Simulation summary

| Compound | Symmetry | Case | Functional | Remark | Result | lab value |
|---|---|---|---|---|---|---|
| GaP | F4̄3m | same cell size and shape as GaAs | RPBE+D3 | - | G_VRH 43.34 GPa; VRH Young's modulus 98.17 GPa; elastic modulus C11 87.85 GPa; elastic modulus C12 22.87 GPa; elastic modulus C44 52.57 GPa | unstrained GaP (F-43m): shear modulus 56.5 GPa, C11 140.5 GPa (quoted from Yogurtcu et al. 1981), C12 62.6 GPa (single crystal, Brillouin scattering), C44 70.3 GPa (quoted from Yogurtcu et al. 1981); unstrained GaP (zincblende, F-43m): Young's modulus 142.9 GPa (isotropic polycrystal average) |
| VFeP2S6 | C2 | +2% biaxial strain in the (001) plane, other dimensions held | r2SCAN+rVV10 | - | largest local spin magnetic moment μ_spin 3.328 Bohr magnetons | - |
| Nb₄AsP₃ | Cc | Cc ordering, 38% unlike pairs | GGA-PBEsol | - | mass density 7.029 g cm⁻³; ⟨d_NN⟩ 2.518 Å; length of lattice vector a 9.477 Å; length of lattice vector b 9.477 Å; lattice parameter c 6.150 Å; cell angle beta (conventional cell) 112.6 degrees | - |
| Hf₂S | P6₃/mmc | - | GGA-PBE | doubtful: the average over energy may be far from the value at the Fermi level itself, and can even change the other way | density of states within about 0.2 eV of the Fermi energy 0.402 states/eV per atom | - |
| In₂O₃ | C2/m | biaxial ε_∥ = -2%, (100) plane | GGA-PBEsol | - | average electron effective mass 0.15 m_e | unstrained In2O3 (cubic, Ia-3): electron mass 0.3 m_e |
| Zn₂SeS | P6₃mc | - | MS2 | - | E_f -0.71 eV atom⁻¹ | - |
| ScAlBN3 | P3m1 | - | MACE-MPA-0 (machine-learned potential) | - | volume per atom 10.2 Å³/atom | - |
| BaIn₂SiGe | I4mm | - | SevenNet-0 (machine-learned potential) | - | E_f -0.29 eV atom⁻¹ | - |
| Cr₄S₃OBr₄ | - | atomically thin sheet, both in-plane lattice constants changed by +0.5% | PBE+U | - | largest local spin magnetic moment μ_spin 3.220 Bohr magnetons | - |
| B₄N₃As | Pmm2 | +1% biaxial strain parallel to (100), zero out-of-plane strain | GFN1-xTB (tight binding) | - | total energy per atom referenced to zero strain 3.512 meV per atom; mean in-plane stress (negative in compression) 7.194 GPa | - |
| Li₂Nb₂O₃S₃ | R3 | - | SevenNet-l3i5 (machine-learned potential) | - | elastic modulus C11 24.22 GPa; elastic modulus C12 76.28 GPa; elastic modulus C13 32.82 GPa; elastic modulus C33 126.0 GPa; elastic modulus C44 6.32 GPa | - |
| AgAuSn6Bi2 | P2 | - | GGA-PBEsol | - | mass density 9.203 g cm⁻³; ⟨d_NN⟩ 2.874 Å; length of lattice vector a 6.625 Å; length of lattice vector b 6.603 Å; lattice parameter c 6.715 Å; cell angle beta (conventional cell) 118.2 degrees | - |